Relaxed structures from a DFT study of Al on Zn's site in ZnSe (F-43m)

They can include metastable forms, forms that only their symmetry keeps from distorting, and reference structures, such as a clean host or a free molecule. Many lattices were held, and may come from another functional.

A supercell with the defect (1 Al, 108 Se and 107 Zn atoms, charge +1), relaxed in r2SCAN:
216
Lattice="0 17.0006 0 -17.0006 0 0 0 0 17.0006" pbc="T T T"
Zn -11.315 0 0
Zn -5.686 0 0
Al 0 0 0
Zn -8.5 2.837 0
Zn -2.855 2.854 0.037
Zn -11.334 5.667 -0.001
Zn -5.667 5.667 0.001
Zn 0 5.686 0
Zn -14.163 8.5 0
Zn -8.5 8.5 0
Zn -2.838 8.5 0
Zn -11.334 11.334 0.001
Zn -5.667 11.334 -0.001
Zn 0 11.314 0
Zn -14.146 14.145 0.037
Zn -8.5 14.163 0
Se -15.607 1.393 1.393
Se -9.914 1.418 1.418
Se -4.261 1.416 1.416
Se -12.759 4.241 1.417
Se -7.084 4.252 1.415
Se -1.416 4.261 1.416
Se -15.582 7.087 1.418
Se -9.919 7.082 1.415
Se -4.251 7.084 1.416
Se -12.749 9.917 1.415
Se -7.081 9.919 1.415
Se -1.418 9.914 1.418
Se -15.584 12.739 1.416
Se -9.917 12.749 1.416
Se -4.241 12.759 1.417
Se -12.739 15.584 1.416
Se -7.087 15.583 1.418
Se -1.393 15.608 1.393
Zn -8.5 0 2.837
Zn -11.329 2.833 2.833
Zn -5.679 2.842 2.843
Zn -14.168 5.672 2.833
Zn -8.501 5.67 2.834
Zn -2.843 5.678 2.843
Zn -11.331 8.499 2.834
Zn -5.67 8.501 2.834
Zn 0 8.5 2.837
Zn -14.158 11.322 2.843
Zn -8.5 11.331 2.834
Zn -2.834 11.329 2.833
Zn -11.322 14.158 2.843
Zn -5.672 14.167 2.833
Zn -2.855 0.036 2.855
Zn -0.037 2.854 2.855
Zn -16.964 14.145 2.855
Zn -14.146 16.964 2.855
Se -12.759 1.417 4.241
Se -15.583 4.241 4.241
Se -9.918 4.249 4.249
Se -12.752 7.082 4.249
Se -7.084 7.084 4.25
Se -9.917 9.917 4.25
Se -4.249 9.918 4.249
Se -7.082 12.752 4.249
Se -1.417 12.759 4.241
Se -4.241 15.583 4.241
Se -7.084 1.416 4.251
Se -1.416 1.416 4.261
Se -4.251 4.251 4.251
Se -1.416 7.084 4.251
Se -15.585 9.917 4.251
Se -12.749 12.75 4.251
Se -15.584 15.584 4.261
Se -9.917 15.585 4.251
Zn -11.334 -0.001 5.667
Zn -5.667 0.001 5.667
Zn 0 0 5.686
Zn -14.167 2.833 5.672
Zn -8.501 2.834 5.67
Zn -2.843 2.843 5.679
Zn -11.334 5.667 5.667
Zn -5.67 5.67 5.67
Zn -0.001 5.666 5.667
Zn -14.166 8.499 5.67
Zn -8.5 8.5 5.669
Zn -2.834 8.501 5.67
Zn -11.331 11.331 5.67
Zn -5.667 11.333 5.667
Zn 0.001 11.334 5.667
Zn -14.158 14.157 5.679
Zn -8.5 14.166 5.67
Zn -2.834 14.167 5.672
Se -15.582 1.418 7.087
Se -9.919 1.416 7.081
Se -4.251 1.416 7.084
Se -12.752 4.249 7.082
Se -7.084 4.25 7.084
Se -1.416 4.252 7.084
Se -15.585 7.082 7.081
Se -9.918 7.083 7.083
Se -4.25 7.084 7.084
Se -12.751 9.917 7.084
Se -7.083 9.918 7.083
Se -1.415 9.919 7.081
Se -15.585 12.749 7.084
Se -9.917 12.751 7.084
Se -4.249 12.752 7.082
Se -12.749 15.585 7.084
Se -7.081 15.585 7.081
Se -1.418 15.583 7.087
Zn -14.163 0 8.5
Zn -8.5 0 8.5
Zn -2.838 0 8.501
Zn -11.331 2.834 8.499
Zn -5.67 2.834 8.501
Zn 0 2.837 8.5
Zn -14.167 5.67 8.499
Zn -8.5 5.669 8.5
Zn -2.834 5.67 8.501
Zn -11.332 8.5 8.5
Zn -5.669 8.5 8.5
Zn 0 8.5 8.5
Zn -14.166 11.331 8.501
Zn -8.5 11.332 8.5
Zn -2.834 11.331 8.5
Zn -11.331 14.166 8.501
Zn -5.67 14.166 8.5
Zn 0 14.163 8.501
Se -12.749 1.416 9.916
Se -7.081 1.416 9.919
Se -1.418 1.418 9.914
Se -4.249 4.249 9.918
Se -15.585 4.252 9.916
Se -9.916 4.25 9.916
Se -12.751 7.084 9.916
Se -7.083 7.083 9.918
Se -1.415 7.082 9.919
Se -15.585 9.919 9.919
Se -9.918 9.918 9.917
Se -4.25 9.917 9.916
Se -1.416 12.749 9.917
Se -12.752 12.752 9.918
Se -7.084 12.751 9.916
Se -15.582 15.583 9.913
Se -9.919 15.585 9.919
Se -4.251 15.585 9.917
Zn -11.334 0.001 11.334
Zn -5.667 -0.001 11.334
Zn 0 0 11.315
Zn -14.158 2.843 11.322
Zn -8.499 2.834 11.331
Zn -2.833 2.833 11.329
Zn -11.331 5.67 11.331
Zn -5.667 5.667 11.333
Zn 0.001 5.667 11.334
Zn -14.166 8.501 11.331
Zn -8.5 8.5 11.332
Zn -2.834 8.499 11.331
Zn -11.334 11.333 11.333
Zn -5.67 11.331 11.331
Zn -0.001 11.334 11.334
Zn -14.168 14.168 11.329
Zn -8.501 14.166 11.331
Zn -2.843 14.157 11.322
Se -15.584 1.417 12.739
Se -9.916 1.416 12.749
Se -12.749 4.251 12.749
Se -15.585 7.084 12.749
Se -1.415 9.917 12.749
Se -4.251 12.749 12.75
Se -7.084 15.585 12.749
Se -1.416 15.584 12.739
Se -4.241 1.417 12.759
Se -7.082 4.249 12.752
Se -1.417 4.242 12.759
Se -9.916 7.084 12.751
Se -4.249 7.082 12.752
Se -12.752 9.918 12.752
Se -7.084 9.917 12.751
Se -15.583 12.76 12.759
Se -9.918 12.752 12.752
Se -12.759 15.584 12.759
Zn -14.146 0.037 14.146
Zn -16.964 2.855 14.146
Zn -0.037 14.145 14.146
Zn -2.855 16.964 14.146
Zn -8.5 0 14.164
Zn -11.322 2.843 14.158
Zn -5.672 2.833 14.168
Zn -14.158 5.679 14.158
Zn -8.499 5.67 14.167
Zn -2.833 5.672 14.168
Zn -11.331 8.501 14.167
Zn -5.67 8.499 14.167
Zn 0 8.5 14.163
Zn -14.167 11.329 14.167
Zn -8.501 11.331 14.167
Zn -2.843 11.321 14.158
Zn -11.329 14.168 14.168
Zn -5.679 14.158 14.158
Se -12.739 1.417 15.584
Se -7.087 1.418 15.583
Se -1.393 1.393 15.608
Se -4.241 4.241 15.584
Se -15.584 4.261 15.584
Se -9.916 4.252 15.585
Se -12.749 7.084 15.585
Se -7.081 7.082 15.585
Se -1.418 7.087 15.583
Se -15.582 9.914 15.582
Se -9.919 9.919 15.585
Se -4.251 9.917 15.585
Se -7.084 12.749 15.585
Se -1.416 12.739 15.584
Se -12.759 12.76 15.583
Se -15.607 15.608 15.607
Se -9.913 15.583 15.583
Se -4.261 15.584 15.584
Zn -14.146 2.855 16.964
Zn -2.855 14.145 16.964

A supercell with the defect (1 Al, 32 Se and 31 Zn atoms, charge +1), relaxed in HSE06 with r2SCAN's correction to the forces for the k-mesh:
64
Lattice="0 11.401 0 -11.401 0 0 0 0 11.401" pbc="T T T"
Zn -2.869 2.867 0.035
Zn -5.702 5.699 0.001
Zn -0.001 5.699 0.001
Zn -8.534 8.532 0.035
Zn -5.702 11.4 0.001
Al -0.002 11.399 0.002
Se -10.005 1.396 1.394
Se -4.281 1.426 1.424
Se -7.132 4.269 1.423
Se -1.424 4.284 1.424
Se -9.975 7.12 1.424
Se -4.267 7.134 1.422
Se -7.117 9.977 1.424
Se -1.394 10.007 1.394
Zn -2.869 0.033 2.869
Zn -5.704 2.854 2.856
Zn -0.036 2.867 2.869
Zn -8.547 5.697 2.856
Zn -2.857 5.703 2.857
Zn -11.368 8.532 2.869
Zn -5.699 8.544 2.857
Zn -8.534 11.366 2.869
Se -7.131 1.425 4.267
Se -1.424 1.426 4.281
Se -9.976 4.269 4.267
Se -4.275 4.277 4.275
Se -7.124 7.127 4.275
Se -1.422 7.134 4.267
Se -9.975 9.977 4.281
Se -4.267 9.979 4.267
Zn -8.547 2.854 5.699
Zn -2.856 2.854 5.704
Zn -5.702 5.699 5.702
Zn -0.002 5.699 5.701
Zn -8.547 8.545 5.704
Zn -2.857 8.544 5.699
Zn -5.702 11.399 5.702
Zn -0.001 11.4 5.702
Se -9.975 1.426 7.117
Se -4.267 1.425 7.131
Se -7.124 4.277 7.124
Se -1.422 4.269 7.132
Se -9.977 7.134 7.131
Se -4.275 7.126 7.124
Se -7.132 9.979 7.132
Se -1.424 9.977 7.117
Zn -8.534 0.034 8.534
Zn -11.368 2.867 8.534
Zn -5.699 2.854 8.547
Zn -8.547 5.703 8.547
Zn -2.856 5.697 8.547
Zn -5.704 8.545 8.547
Zn -0.035 8.532 8.534
Zn -2.869 11.366 8.534
Se -7.117 1.426 9.975
Se -1.394 1.396 10.005
Se -9.975 4.284 9.975
Se -4.267 4.27 9.976
Se -7.131 7.134 9.977
Se -1.424 7.12 9.975
Se -10.005 10.007 10.005
Se -4.281 9.977 9.975
Zn -8.534 2.867 11.368
Zn -2.869 8.532 11.368

A supercell with the defect (1 Al, 32 Se and 31 Zn atoms, charge +1), relaxed in PBEsol with r2SCAN's correction to the forces for the k-mesh:
64
Lattice="0 11.2805 0 -11.2805 0 0 0 0 11.2805" pbc="T T T"
Zn -2.839 2.837 0.034
Zn -5.642 5.638 0.001
Zn -0.001 5.639 0.001
Zn -8.444 8.441 0.035
Zn -5.641 11.279 0.001
Al -0.002 11.278 0.002
Se -9.882 1.399 1.394
Se -4.237 1.411 1.409
Se -7.054 4.226 1.408
Se -1.409 4.24 1.409
Se -9.869 7.044 1.409
Se -4.224 7.056 1.409
Se -7.04 9.872 1.409
Se -1.396 9.885 1.396
Zn -2.84 0.031 2.84
Zn -5.645 2.824 2.826
Zn -0.035 2.837 2.839
Zn -8.457 5.636 2.826
Zn -2.828 5.641 2.828
Zn -11.25 8.44 2.84
Zn -5.64 8.453 2.828
Zn -8.444 11.246 2.839
Se -7.054 1.41 4.223
Se -1.409 1.412 4.237
Se -9.87 4.226 4.223
Se -4.23 4.231 4.23
Se -7.049 7.051 4.23
Se -1.409 7.056 4.224
Se -9.869 9.872 4.237
Se -4.224 9.872 4.224
Zn -8.456 2.825 5.638
Zn -2.827 2.824 5.645
Zn -5.642 5.639 5.642
Zn -0.001 5.638 5.641
Zn -8.457 8.454 5.645
Zn -2.828 8.453 5.64
Zn -5.642 11.279 5.642
Zn -0.001 11.279 5.641
Se -9.868 1.412 7.04
Se -7.048 4.232 7.048
Se -4.23 7.051 7.049
Se -1.409 9.872 7.04
Se -4.223 1.41 7.054
Se -1.408 4.227 7.054
Se -9.87 7.057 7.054
Se -7.054 9.873 7.054
Zn -8.443 0.033 8.443
Zn -11.248 2.837 8.443
Zn -0.034 8.442 8.444
Zn -2.839 11.246 8.444
Zn -5.638 2.825 8.456
Zn -8.456 5.643 8.456
Zn -2.826 5.636 8.457
Zn -5.645 8.454 8.457
Se -7.04 1.412 9.868
Se -1.394 1.399 9.882
Se -9.868 4.241 9.868
Se -4.223 4.227 9.87
Se -1.409 7.044 9.869
Se -7.054 7.057 9.87
Se -9.882 9.886 9.882
Se -4.236 9.872 9.869
Zn -8.443 2.837 11.248
Zn -2.84 8.44 11.25
